Calculated properties

With GAM, we obtain for KNaSe in P4/nmm a bulk elastic modulus of 19 GPa.
Measurements on Ca2SiO4 (P21/c) find a volume of 12.32 Å³/atom (diffraction). Calculations on K2NiF4-type dicalcium silicate with rev-vdW-DF2 yield a volume per atom of 10.8 Å^3/atom.
Calculations on NaAlS2 in P-3m1, no. 164 with PET-OMat-S (machine-learned potential) (remark: without LO-TO splitting) yield a highest phonon wavenumber at q = 0 (without LO–TO splitting) of 441 cm-1.
With GGA-PBEsol, we obtain for barium trisulfide in P-421m, no. 113 a frequency of the lowest Γ-point optical mode (negative values denote imaginary frequencies) of 77.28 cm-1, a direction-averaged lattice contribution to the thermal conductivity at 300 K of 1.857 W/m-K, a basal-plane (⊥ c) lattice thermal conductivity at T = 300 K of 1.837 W/m-K, a phonon thermal conductivity along the c-axis at 300 K of 1.897 W/m-K and a κl,avg (300 K, no isotope scattering) of 1.863 W/m-K.
Calculations on scandium(III) selenide in Immm, no. 71 with DFT-LDA yield a volume per atom of 22.6 Å^3/atom.
Calculations on MgGaAlSe2STe in P1, no. 1 with GGA-PBEsol yield an aggregate shear-wave velocity VS of 2.133 km s⁻¹ and a Debye temperature from elastic constants of 239.6 K.
With HSE06+BSE, we obtain for ordered Ga0.25Al0.75N in P-4m2, no. 115 a real part of the complex refractive index at 589 nm with excitonic effects of 2.264.
With PET-OMat-S+D3(BJ) (machine-learned potential), we obtain for nitrosyl fluoride in P212121, no. 19 a frequency of the lowest Γ-point optical mode (negative values denote imaginary frequencies) of 43.19 cm-1.
Calculations on SrYScTe4 in P2/m, no. 10 (+2.4% equibiaxial strain in (001), other strain components zero) with DD-RSH-CAM yield a calculated lowest direct band-gap energy E_dir of 1.689 eV.
Calculations on Ge5Si2C in Cmm2, no. 35 with GFN1-xTB (tight binding) yield a frequency of the lowest Γ-point optical mode (negative values denote imaginary frequencies) of 54.67 cm-1.
Calculations on Sr2Y2AgAuSe6 in Amm2 with r2SCAN-L yield a hole effective mass (harmonic mean over directions) of 0.479 m_e and a formation energy referenced to the Cmcm phases of SrYAgSe3 and SrYAuSe3 of -0.538 meV per atom.
Calculations on Fr4ZnP2 in R-3m, no. 166 with HISS+SOC yield a calculated band gap of 1.11 eV.
Calculations on LiHfPdGa in F-43m, no. 216 with SOGGA yield a conduction-band effective mass of 1.11 m_e.
With revM06, we obtain for Pb4Se2STe in Cmmm, no. 65 (remark: doubtful: the cell and its end members may not have kept one structure) a formation energy referenced to the Cmmm phases of Pb4Se3Te and Pb4S3Te of -7.728 meV per atom.
Experiment gives unstrained CuAlO2 (delafossite 3R, R-3m) a highest zone-centre phonon of 773 cm⁻¹ (powder, 300 K, Raman spectroscopy). Calculations on 2H-copper aluminum oxide ((11-20)-plane biaxial strain: +1%) with GGA-PBEsol (remark: without LO-TO splitting) yield a highest phonon wavenumber at q = 0 (without LO–TO splitting) of 822 cm-1.
Experiment gives ZnTe (P63mc) a band gap of 2.3 eV (nanostructure, micro-photoluminescence of single nanowires at room temperature). Calculations on wurtzite zinc telluride (+1.5% strain applied along the [11-20] axis) with HSE yield a calculated band gap of 2.19 eV.